With PBE, we obtain for Si3Sn (space group P-4m2) a Debye temperature derived from elastic moduli of 417.6 K.
Calculations on In2GaAlSb4 (space group Pmm2) with PBEsol yield a Debye temperature derived from elastic moduli of 222.3 K.
Calculations on GaIn₂Sb₃ (space group P3m1) with PBEsol yield a Debye temperature derived from elastic moduli of 208.6 K.
Calculations on rock-salt CdS (space group Fm-3m) with optB88-vdW yield a Debye temperature derived from elastic moduli of 305.3 K. Experimentally, CdS (P63mc) has a Debye temperature of 219 K.
With PBEsol, we obtain for hexagonal close-packed zirconium a Debye temperature derived from elastic moduli of 256.6 K. Measurements on it find a Debye temperature of 280 K (polycrystal, from elastic constants, from room-temperature ultrasonic velocities).
With LDA, we obtain for SnGeSeTe (space group Pmc2₁) a Debye temperature derived from elastic moduli of 170.6 K.
Calculations on In₄PAs₃ (space group Amm2) with PET-MAD-S 1.6 (machine-learned potential) yield a Debye temperature derived from elastic moduli of 237.7 K.
With PBEsol+D3(BJ), we obtain for In2PAs (space group P3m1) a Debye temperature derived from elastic moduli of 261.4 K.
With PBE, we obtain for WP (tungsten phosphide) (space group I4₁md) a Debye temperature derived from elastic moduli of 427.1 K. Experiment gives WP (Pnma) a Debye temperature of 472 K (single crystal, calorimetric, low-temperature specific heat).
With PBEsol, we obtain for InBP₂ (space group R3m) a Debye temperature derived from elastic moduli of 399.0 K.
Calculations on CaMg2Bi2 (space group P-3m1) with r²SCAN+D4 yield a Debye temperature derived from elastic moduli of 231.5 K.
With PBEsol, we obtain for CdZnSe₂ (space group P3m1) a Debye temperature derived from elastic moduli of 215.7 K.
With PBE, we obtain for CuPbPF (space group P4/mmm) a Debye temperature derived from elastic moduli of 242.0 K.
With PBE, we obtain for FeCo₃ (space group Pm-3m) a Debye temperature derived from elastic moduli of 471.1 K.
With PBEsol, we obtain for fcc nickel a Debye temperature derived from elastic moduli of 522.4 K. Experimentally, it has a Debye temperature of 456 K (calorimetric, low-temperature limit).
Calculations on YLuAl2O6 (space group P-3m1) with PBE yield a Debye temperature derived from elastic moduli of 562.5 K.
With PBE, we obtain for NbW2 (space group I4/mmm) a Debye temperature derived from elastic moduli of 357.6 K.
With LDA, we obtain for AgInO (space group P4/mmm) a Debye temperature derived from elastic moduli of 130.2 K.
With PBEsol, we obtain for Ga₂PSb (space group P3m1) a Debye temperature derived from elastic moduli of 306.4 K.
Calculations on ZnMgO₂ (space group Cm) with PBE yield a Debye temperature derived from elastic moduli of 475.1 K.
Calculations on Co (space group Fm-3m) with PBEsol yield a Debye temperature derived from elastic moduli of 538.4 K. In the lab, it shows a Debye temperature of 410 K (cubic).
With PBEsol, we obtain for ZnLiPSe₄ (space group I-4) a Debye temperature derived from elastic moduli of 192.2 K.
With PBE, we obtain for InBN₂ (space group P-4m2) a Debye temperature derived from elastic moduli of 638.9 K.
Calculations on TaNb3N4 (space group Pmm2) with PBE yield a Debye temperature derived from elastic moduli of 729.7 K.
With GFN1-xTB (tight binding), we obtain for Ge (germanium) (space group P4₃2₁2) a Debye temperature derived from elastic moduli of 310.7 K. In experiments on Ge (diamond, Fd-3m), the Debye temperature is 370 K.
Calculations on anatase (titanium dioxide) with MACE-MPA-0 (machine-learned potential) yield a Debye temperature derived from elastic moduli of 567.3 K. Experimentally, TiO2 (rutile, P42/mnm) has a Debye temperature of 760 K.
Calculations on Ni₂CN (space group P4/mmm) with vdW-DF-C09 yield a Debye temperature derived from elastic moduli of 543.2 K.
With r²SCAN+rVV10, we obtain for Sn₂HfGeO₈ (space group Pm) a Debye temperature derived from elastic moduli of 380.1 K.
With PET-MAD-S 1.6 (machine-learned potential), we obtain for AgInTe2 (space group P-4m2) a Debye temperature derived from elastic moduli of 150.4 K. When AgInTe2 (chalcopyrite, I-42d) is measured, the Debye temperature is 156 K (calorimetric, 0 K value, low-temperature specific heat).
With PBE, we obtain for BeLiAs (space group P6₃/mmc) a Debye temperature derived from elastic moduli of 436.2 K.
Calculations on AlPdLi₂ (space group F-43m) (at the lattice parameters of Li₂AgAl) with PBEsol yield a Debye temperature derived from elastic moduli of 340.9 K.
With GFN1-xTB (tight binding), we obtain for AlIn₇N₈ (space group Cm) a Debye temperature derived from elastic moduli of 298.3 K.